Formula  Space group  Case  Functional  Remark  Result  lab value
zirconium oxide (ZrO2)  Pca2_1  -  SevenNet-l3i5+D3(BJ) (machine-learned potential)  -  V/N 12 Å3/atom  volume = 11.28 Å³/atom (diffraction)
ordered MoSe0.5Te1.5  P3m1  As dopant on a Te site (site 6 of 6), 1 in 18  PET-OMat-S (machine-learned potential)  doubtful: it includes the strain energy of another functional's geometry  substitutional energy 0.5 eV  -
ordered MgSe0.5S0.5  Cm  -  PET-MAD-S 1.6 (machine-learned potential)  -  V/N 24 Å3/atom  -
ordered Ca0.5Sr0.5O2  I422  (100) slab, 4.9 Å film  PET-OMAD-S (machine-learned potential)  -  γ_surf 1.0 J/m²  -
Al4Cu  Immm  (001) slab, 7.0 Å film  r²SCAN  -  theoretical band gap E_g 0.0 eV  -
1T-platinum ditelluride  -  -  PBE+D3(BJ)  -  electronic density of states near the Fermi level (within about 0.4 eV) 0.382 states/eV per atom  -
zinc-blende gallium bismide  -  (110) slab, 9.0 Å film  r²SCAN  -  ionisation energy 4.1 eV  -
TaZrC2  R-3m  neutral Ta-on-Zr antisite defect, 28-atom cell, from the pure elements  LDA  -  ΔE_f 0.8 eV  -
WMoN2  P3m1  -  PBE  -  electronic density of states near the Fermi level (within about 0.4 eV) 0.396 states/eV per atom  -
ZnCdMg2O4  Amm2  (010) slab, 8.0 Å film  PBE+D3  -  ionisation energy 4.8 eV  -
GaInCu2Se4  I-42m  -  LDA  doubtful  Voigt–Reuss–Hill shear modulus 27.13 GPa; Hill Young's modulus E_H 72.37 GPa; ν_VRH 0.334; isotropic aggregate V_P 4.316 km s⁻¹; polycrystalline transverse sound velocity 2.157 km s⁻¹; θ_D^el 255.8 K  -
NiPtGeSi  P4mm  (110) slab, 9.5 Å film  LDA  -  WF 5.0 eV  -